Compound & Space group & System & measured & Method & Remark & Result \\
\hline
SnPb$_3$O$_4$ & I4mm & nanosheet, 1 layer thick & - & PBE0@PBE & doubtful & VBM depth below vacuum 5.34 eV \\
(0001)-oriented Pt$_2$Rh surface & P$\bar{3}$m1 & film thickness 6.8 Å & - & WC & - & calculated band-gap energy 0.00 eV \\
CdHgZn$_3$S$_5$ & R3m & - & - & rev-vdW-DF2 & - & calculated smallest valence-to-conduction band gap at the same k-point 0.717 eV \\
(010)-oriented YIn$_2$GaN$_4$ surface & Cm & film thickness 5.4 Å & - & r2SCAN+D3(BJ) & - & VBM depth below vacuum 4.56 eV \\
PbSbO2Br & I4mm & (100) surface, 5.9 Å film & - & PBE & - & γ$_{surf}$ 0.39 J m-2 \\
(100)-oriented AgBiOTe surface & P4/nmm & film thickness 8.1 Å & - & PBE & - & E$_{vac}$ − E$_{CBM}$ 3.71 eV \\
RuNiGeSi & P2$_1$ & - & - & r2SCAN & - & a 4.643 Å; b-axis length 4.646 Å; unit-cell parameter c 4.707 Å; lattice angle β of the conventional cell 90.42 deg \\
tetragonal CrB & I41/amd & (110) surface, 6.1 Å film & - & MACE-MPA-0 (machine-learned potential) & - & γ$_{surf}$ 3.03 J m-2 \\
(100)-oriented Si$_3$C$_2$Ge surface & I$\bar{4}$m2 & film thickness 6.5 Å & - & PBEsol & - & workfunction 4.55 eV \\
Ti3CN2 & I4/mmm & - & - & r2SCAN & - & volume 9.7 Å³ per atom \\
W3MoS8 & Pmm2 & P substituting for S (site 2 of 4), 1 in 16 & - & PBE+D3(BJ) & - & substitution energy 1.82 eV \\
HfZr$_2$S$_6$ & C2/m & - & - & HSE06@PBE & - & calculated smallest valence-to-conduction band gap at the same k-point 1.861 eV \\
(100)-oriented t-hafnium oxide surface & - & film thickness 10.8 Å & bulk HfO2 (phase not stated): band gap = 5.8 eV & PBEsol & - & calculated band-gap energy 3.81 eV \\
TiFe & R$\bar{3}$m & - & - & PBE & - & density of electronic states g(E) within roughly 0.4 eV on either side of the Fermi level 0.376 states/eV per atom \\
(100)-oriented WPtNi surface & Imm2 & film thickness 6.8 Å & - & PBEsol & - & γ$_{surf}$ 3.02 J m-2 \\
(100)-oriented Ge$_2$Si surface & C2/m & d$_{slab}$ = 11.9 Å, hydrogen termination & - & PBEsol & - & E$_{vac}$ − E$_{CBM}$ 3.48 eV \\
ZrTe2 & P-3m1 & - & - & PW91 & - & density of electronic states g(E) within roughly 0.2 eV on either side of the Fermi level 0.328 states/eV per atom; average Fermi velocity 5.476 10⁵ m/s \\
(100)-oriented Cd$_3$Hg$_2$SeTe$_4$ surface & I$\bar{4}$m2 & film thickness 4.6 Å & - & PBE & - & E$_{vac}$ − E$_{CBM}$ 3.79 eV \\
(111)-oriented β-cobalt surface & - & film thickness 12.0 Å & - & PBEsol & - & mean nearest-neighbour (NN) spacing 2.410 Å; film thickness measured between the outermost atomic centers 9.934 Å; minimum interatomic distance 2.400 Å \\
(11$\bar{2}$0)-oriented IrAl$_3$ surface & P6$_3$/mmc & film thickness 4.3 Å & - & PBEsol & doubtful: it includes the strain energy of another functional's geometry & γ$_{surf}$ 1.54 J m-2 \\
cristobalite-type aluminum phosphate & I$\bar{4}$ & - & AlPO4 (P3121): volume = 12.86 Å³/atom (diffraction) & MACE-MPA-0 (machine-learned potential) & - & volume 16.4 Å³ per atom \\
Pt$_5$InP & P4/mmm & Ag at the In position, 1/4 substitution & - & PBEsol & - & density of electronic states g(E) within roughly 0.4 eV on either side of the Fermi level 0.310 states/eV per atom \\
(100)-oriented titanium monosilicide surface & Cmmm & film thickness 9.1 Å & - & PBE & - & γ$_{surf}$ 1.60 J m-2 \\
HfNiGeSi & P21/m & (010) surface, 7.3 Å film & - & r2SCAN & - & density of electronic states g(E) within roughly 0.2 eV on either side of the Fermi level 0.635 states/eV per atom \\
magnesium orthostannate & Pbam & - & - & PBEsol & - & volume 11.2 Å³ per atom \\
Rb$_2$Hf$_2$O$_5$ & P4/mmm & - & - & PBEsol & - & a 4.021 Å; unit-cell parameter c 8.965 Å \\
(11$\bar{2}$0)-oriented In$_2$GaTe$_2$Se surface & P3m1 & film thickness 4.2 Å & - & revPBE & doubtful: it includes the strain energy of another functional's geometry & γ$_{surf}$ 0.01 J m-2 \\
rock salt tantalum carbide & - & neutral missing C atom, C-rich case, periodic cell with 32 atoms & - & LAK & doubtful: it includes the strain energy of another functional's geometry & defect formation enthalpy ΔH$_f$ 0.56 eV \\
(0001)-oriented CoCu$_2$ surface & P$\bar{3}$m1 & film thickness 19.0 Å & - & revPBE & - & workfunction 4.73 eV \\
magnesium oxide & R$\bar{3}$m & Cl at the O position, biaxial ε$_∥$ = -2.4% on (111), doping level 1/16 & - & PBE & - & a 2.931 Å; unit-cell parameter c 7.699 Å; mean dopant-site bond length (CN = 6) 2.315 Å; volumetric strain based on volume per atom 3.832 % \\
tin monosulfide & Pnma & - & volume = 24.54 Å³/atom (diffraction) & PBE & - & volume 25.9 Å³ per atom \\
(111)-oriented vacancy-ordered double perovskite rubidium hexachlorotellurate surface & Fm$\bar{3}$m & film thickness 12.2 Å & - & r2SCAN & - & γ$_{surf}$ 0.08 J m-2 \\